First-principles data

Ba2ZnWO6 in Fm-3m by DFT (r2SCAN) => shear modulus 62 GPa, Young modulus 163 GPa
LuInO3 in P63cm, #185 by r2SCAN, for its lowest face => surface energy 1.04 J m-2, ionization potential of the surface 5.95 eV
ErCuW2O8 in P2/c, #13 by DFT (r2SCAN) => volume per atom 12 Å³ per atom
SrAg6Ga2 in P4/mmm, #123 by r2SCAN+rVV10 => bulk modulus B 80 GPa
NbSe2Cl2 in P-1 by r2SCAN+rVV10 => volume per atom 24 Å³ per atom [observed: volume = 23.68 Å³/atom (diffraction)]
Y18Cu6SnSi5S42 in R3, #146, (10-11)-oriented surface by DFT (r2SCAN) => surface energy 0.8 J m-2
Ba3InN in Pm-3m, #221, spin-paired calculation by DFT (r2SCAN) => formation energy -0.5 eV atom⁻¹
LaCdO in P4/nmm, #129, (103)-oriented surface by DFT (r2SCAN) => vacuum work function 2.9 eV
La4GeAsTe2 in P2/m, #10, (10-1)-oriented surface by DFT (r2SCAN) (remark: on the La2GeTe side of (10−1), O next to La, H to Ge and La) => r2SCAN activation energy for dissociation of adsorbed H2O 0.49 eV, final-state energy for H2O dissociation onto adjacent sites (r2SCAN) -1.20 eV, r2SCAN TS energy for H2O dissociation relative to the gas-phase molecule and clean surface -0.334 eV
Tl2InGaTe4 in I-42m, #121 by r2SCAN+rVV10 => bulk modulus B 28 GPa
Fe5Al6 in I4/mmm, (001) surface by DFT (r2SCAN) => vacuum work function 3.4 eV
Hf15SiO32 in P1, #1 by DFT (r2SCAN) => bulk modulus B 173 GPa
RbTbSe2 in R-3m by r2SCAN+rVV10 => shear modulus 26 GPa, Young modulus 65 GPa
stannite AZTS by an optimally tuned hybrid with spin-orbit coupling => calculated band gap Eg 1.6 eV
ZnAl2O4 spinel in Fd-3m by a hybrid's calculation of manganese's light (HSE06 ΔSCF on r2SCAN+U's structure, scaled to measurement) => Mn²⁺ emission energy 2.393 eV
Cs2NiAs2 in Cmcm, #63, neutral nickel vacancy defect by DFT (r2SCAN) => net moment change per monovacancy (ΔM_vac) 0.00 μB
Ba3MnO5 in I4/mcm, #140 by r2SCAN+U => volume per atom 17 Å³ per atom
HfNbN3 in Pnma, #62 by hybrid DFT (HSE06) => calculated min. direct gap 0.50 eV, calculated band gap with SOC 0.52 eV, ρ 9.92 g/cm³, ΔE vs. competing phases 83 meV atom⁻¹
KBa4Sb3O in I4/mcm by evGW0 => calculated band gap Eg 2.2 eV
Li2TeCl6 in P-31m, #162, (10-12)-oriented surface by r2SCAN+D4 => surface energy 0.1 J m-2
Zn2Ni(BC4N4)3(CN)4 in P3m1, #156 by r2SCAN+rVV10 => shear modulus 6 GPa, Young modulus 15 GPa
Sc2HfN in Immm, #71, (001)-oriented surface by r2SCAN+rVV10 => surface energy 1.5 J m-2
Ta3SnC in Cmcm, #63, (011)-oriented surface by DFT (r2SCAN) => surface energy 2.0 J m-2
α-cristobalite gallium(III) phosphate by DFT (r2SCAN) => calculated band gap Eg 5.4 eV [observed: GaPO4 (P3121): band gap = 7.1 eV]